DFT results

DFT-HSE06 gives AsPO4 [Cmcm] a calculated smallest direct gap of 5.617 eV.

DFT-HSE06 predicts that WCo2Ni [P4/mmm] (remark: without LO-TO splitting) has a top optical phonon of 262 cm-1.

TASK predicts that Ga4PAsSb2 [#38] has a mean electron mass of 0.09 m_e.

DFT-HSE06 gives fluorite-type NiSi2 (+3% uniaxial strain along [110], other dimensions held) a calculated band gap of 0.00 eV.

rev-vdW-DF2 gives TaS2H [#160] an elastic constant C13 of 9.70 GPa, an elastic constant C33 of 44.16 GPa, an elastic constant C44 of 12.95 GPa and a Poisson's ratio (Hill average) of 0.236.

PET-OMat-S+D3(BJ) (machine-learned potential) gives SbNS2F6 [#12] (at 1 GPa) (remark: without LO-TO splitting) a top optical phonon of 1513 cm-1.

PET-OMAD-S (machine-learned potential) gives Mg5SSe4 [Immm] (at 2 GPa) a mean lattice thermal conductivity at 300 K of 7.394 W/(m K) and a mean lattice thermal conductivity at 300 K with a single isotope of each element of 7.546 W/(m K).

DFT-PBEsol predicts that BaPd2P4 [#139] has a phonon-limited resistivity at 300 K of 40.5 μΩ cm.

DFT-PBEsol predicts that CsAcF4 [#123] (+3% uniaxial strain along [001]) has a lowest optical phonon at the zone centre (negative if imaginary) of 57.00 cm⁻¹, a mean electronic relative permittivity of 2.379, a long-wavelength refractive index (mean over directions) of 1.542 and a birefringence (extraordinary less ordinary index) of -0.005.

PBEsol+D3(BJ) predicts that KTlTe2 [#140] has a calculated band gap of 0.00 eV.

optB86b-vdW gives Al3BP4 [P-4m2] (on the lattice of Ga3BP4) a calculated band gap of 0.94 eV.

MS-B86bl predicts that In2Te3 [#109] has a volume of 44.3 Å³/atom. In experiments on In2Te3 (F-43m), the volume is 35.18 Å³/atom (diffraction).

DFT-PBEsol predicts that In3Al2P2As3 [#160] has a mean electron mass of 0.06 m_e.

DFT-r2SCAN gives LaRhNiZn [#160] an energy of formation of -0.49 eV/atom.

PET-OMAD-S+D3(BJ) (machine-learned potential) predicts that NS2O [#2] (at 6 GPa) has a volume of 13.5 Å³/atom.

DFT-PBEsol predicts that SrAgCuSi2 [I-4m2] has an elastic constant C33 of 158.9 GPa, an elastic constant C44 of 60.76 GPa, a Drude plasma energy (mean over directions) of 5.528 eV, a Drude plasma energy (in the basal plane) of 5.170 eV, a Drude plasma energy (along c) of 6.183 eV and a resistivity times mean free path, ρλ (mean over directions) of 13.51 10⁻¹⁶ Ω m².

DFT-PBEsol gives B6Sb5P [#157] a volume of 16.6 Å³/atom.

vdW-DF3-opt1 gives AlSiCN [P3m1] (+3% biaxial strain in the (11-20) plane) a calculated band gap of 2.95 eV.

DFT-PBEsol gives InAl3N2Sb2 [#8] (remark: without LO-TO splitting) a top optical phonon of 804 cm-1.

PET-OMAD-S+D3(BJ) (machine-learned potential) gives Al5PAs4 [R3m] (remark: without LO-TO splitting) a top optical phonon of 447 cm-1.

SevenNet-0 (machine-learned potential) predicts that Pt6Zn2N [#123] (remark: doubtful: it relaxed to a cell whose proportions differ from the given one's by over 8%; without LO-TO splitting) has a top optical phonon of 619 cm-1.

HSEsol predicts that HfZrO4 [#59] (+2.25% shear strain between [010] and [100]) has a calculated smallest direct gap of 5.765 eV.

BEEF-vdW gives paramelaconite (Cu4O3) a density of states within about 0.4 eV of the Fermi level of 0.445 states/eV per atom, a spin polarisation near the Fermi level of 7.20 % and a largest spin moment on one atom of 0.302 μB. As measured, it has an ordered moment of 0.46 μB (for Cu, on Cu²⁺, the only magnetic site, by neutron diffraction, on a natural single crystal).

Stillinger-Weber (force field) gives HgTe [F-43m] (+2.4% biaxial strain in the (001) plane) a volume of 34.3 Å³/atom. In experiments on unstrained HgTe (F-43m), the volume is 33.85 Å³/atom (diffraction).

DFT-HSE06 gives ScSnIO6 [#149] (+1.2% biaxial strain in the (0001) plane) a calculated smallest direct gap of 2.189 eV.

PET-MAD-S 1.6 (machine-learned potential) predicts that NbTi5C6 [#164] (+3% uniaxial strain along [0001], other dimensions held) has a lowest optical phonon at the zone centre (negative if imaginary) of 99.52 cm⁻¹.

AM05 gives MgTiCuPt [#216] (remark: doubtful: it includes the strain energy of another functional's geometry) an energy of formation of -0.49 eV/atom.

DFT-HSE06 predicts that YGaCO [#166] has a volume of 13.6 Å³/atom.

DFT-r2SCAN predicts that YO2 [#12] has a mean electronic relative permittivity of 3.880 and a long-wavelength refractive index (mean over directions) of 1.970.

DFT-r2SCAN gives CsCd4P2As [#123] (on the lattice of CsMg4P2As) a mean distance to the nearest neighbour of 2.788 Å and a mean distance from the Cd site to its 4 nearest neighbours of 2.727 Å.

DFT (LDA) gives MoIrGe [#216] an energy of formation of -0.08 eV/atom.

RPA@r2SCAN gives IrGe [Pnma] an energy of formation of -0.31 eV/atom. In experiments on IrGe (Pnma), the formation enthalpy is -66.2 kJ/mol (by direct synthesis calorimetry).